When sillimanite (Al2SiO5) in Pnma (-1.5% biaxial strain in the (100) plane) is calculated with rigid-ion Morse (force field), the strain energy is 4.676 meV per atom and the average in-plane stress (σxx + σyy)/2 (tensile > 0) is -5.042 GPa.
We ran GGA-PBE on MoReO6 in Cmmm, no. 65 (+1.5% biaxial strain in the (100) plane) and found that its average volume per atom is 15.4 Å³ per atom.
When Mn2PBr in P-6m2, no. 187 (on the lattice of Cu2PBr) is calculated with rev-vdW-DF2, the average DOS within approximately ±0.4 eV of the Fermi level is 0.775 states/eV per atom, the spin polarization near EF is -49.72 % and the largest local magnetic moment (spin contribution) is 3.981 μ_B.
When ZnCdCa2O4 in P4/mmm, no. 123 is calculated with SevenNet-l3i5 (machine-learned potential), the compression modulus is 123 GPa.
When NbTaO5 in Pmm2, no. 25 (+1% biaxial strain in the (001) plane) is calculated with GGA-PBEsol, the hole effective mass (harmonic mean over directions) is 1.901 mₑ.
We ran PBE+U on Co2SrAs2O8 in P-1, no. 2 and found that its unit-cell parameter a is 5.723 Å, its b lattice parameter is 7.254 Å and its unit-cell edge length c is 9.545 Å. In experiments on Co2SrAs2O8 (P-1), a = 5.713, b = 6.903, c = 9.417 Å (single crystal, single-crystal X-ray diffraction, on the paper's own axes).
When VNb4N5 in I4/mmm, no. 139 is calculated with r²SCAN, the enthalpy of formation is -1.15 eV/atom.
We ran GGA-PBEsol on Sn3Cu2AuNi6 in Immm, no. 71 (+1% biaxial strain in the (100) plane) and found that its average volume per atom is 13.4 Å³ per atom.